{"formula": "potassium chromate(V)", "sg": "I-42m", "xc": "DFT (r2SCAN)", "theoretical minimum vertical gap between the valence and conduction bands [eV]": 0.60}
{"formula": "RbSn2Cl5", "sg": "I4/mcm", "xc": "DFT (r2SCAN)", "heat of formation [eV per atom]": -1.46}
{"formula": "BaSbS2I", "sg": "C2/c", "xc": "DFT (PBE)", "average volume per atom [A^3/atom]": 33.6}
{"formula": "YAuSn", "sg": "P63mc", "case": "compare: structure", "xc": "PBEsol against the same structure", "relative energy ΔE_PBEsol referenced to the lower-energy structure reported for the trial [meV/atom]": 23}
{"formula": "C14 Laves phase Na2Ba", "sg": "P63/mmc", "xc": "DFT (r2SCAN)", "average volume per atom [A^3/atom]": 47.1, "measured": "volume 47.33 Å³/atom (diffraction)"}
{"formula": "CsV2OS2", "sg": "P4/mmm", "xc": "r2SCAN+rVV10", "theoretical density [g/cm^3]": 4.48, "energy relative to competing phases [meV/atom]": -85, "atomisation energy per atom [eV per atom]": 5.09, "D(E_F) [per eV per atom]": 0.23}
{"formula": "CsTmCdTe3", "sg": "Cmcm", "xc": "DFT (r2SCAN)", "remark": "4f moments left out", "magnetic moment [μ_B/atom]": 0.00}
{"formula": "Li2Eu2Be3F12", "sg": "P213", "xc": "DFT (r2SCAN)", "theoretical energy band gap [eV]": 1.70}
{"formula": "NaMn2F6", "sg": "P1", "xc": "r2SCAN+U", "theoretical density [g/cm^3]": 3.40, "D(E_F) [per eV per atom]": 0.12}
{"formula": "K5AuAs2", "sg": "P63/mmc", "xc": "r2SCAN+rVV10", "theoretical density [g/cm^3]": 3.36, "energy relative to competing phases [meV/atom]": -15, "atomisation energy per atom [eV per atom]": 2.37}
{"formula": "Ba2Ta2Nb3O9", "sg": "P4/mmm", "xc": "DFT (r2SCAN)", "theoretical density [g/cm^3]": 8.28, "energy relative to competing phases [meV/atom]": 23, "atomisation energy per atom [eV per atom]": 6.87, "D(E_F) [per eV per atom]": 0.15}
{"formula": "CrMn", "sg": "Fd-3m", "xc": "DFT (r2SCAN)", "average volume per atom [A^3/atom]": 14.2}
{"formula": "GaAlSi2O6", "sg": "Fmm2", "xc": "DFT (r2SCAN)", "magnetic moment [μ_B/atom]": 0.00}
{"formula": "ZnBe2N2", "sg": "C2/m", "xc": "r2SCANh", "average volume per atom [A^3/atom]": 8.2}
{"formula": "zinc(II) iodide", "sg": "P63mc", "xc": "r2SCAN+D4", "theoretical energy band gap [eV]": 1.35, "measured": "ZnI2 (I41/acd): band gap 4.75 eV"}
{"formula": "Ti2NbO3", "sg": "P-62m", "xc": "DFT (r2SCAN)", "theoretical energy band gap [eV]": 0.00}
{"formula": "CsTaN2Br6", "sg": "I-4m2", "xc": "r2SCAN+rVV10", "G-modulus [GPa]": 4, "Young's modulus E [GPa]": 11}
{"formula": "KTaTeO6", "sg": "P-4m2", "case": "ISPIN = 1", "xc": "r2SCANh", "theoretical minimum vertical gap between the valence and conduction bands [eV]": 3.00, "theoretical density [g/cm^3]": 5.49}
{"formula": "Cs2NaInSb2", "sg": "Ibam", "xc": "DFT (PBE)", "magnetic moment [μ_B/atom]": 0.00}
{"formula": "Tm(SeO3)Br", "sg": "P21/m", "xc": "DFT (r2SCAN)", "theoretical density [g/cm^3]": 5.04, "energy relative to competing phases [meV/atom]": -8}
{"formula": "Sr2IrNbO6", "sg": "P21/m", "xc": "DFT (r2SCAN)", "magnetic moment [μ_B/atom]": 0.00}
{"formula": "KLaGeS4", "sg": "P21", "xc": "DFT (r2SCAN)", "heat of formation [eV per atom]": -1.52}
{"formula": "RbMoS2", "sg": "P-1", "xc": "r2SCAN+rVV10", "heat of formation [eV per atom]": -1.01}
{"formula": "Pb2OIF", "sg": "Cmme", "xc": "r2SCAN+rVV10", "heat of formation [eV per atom]": -1.60}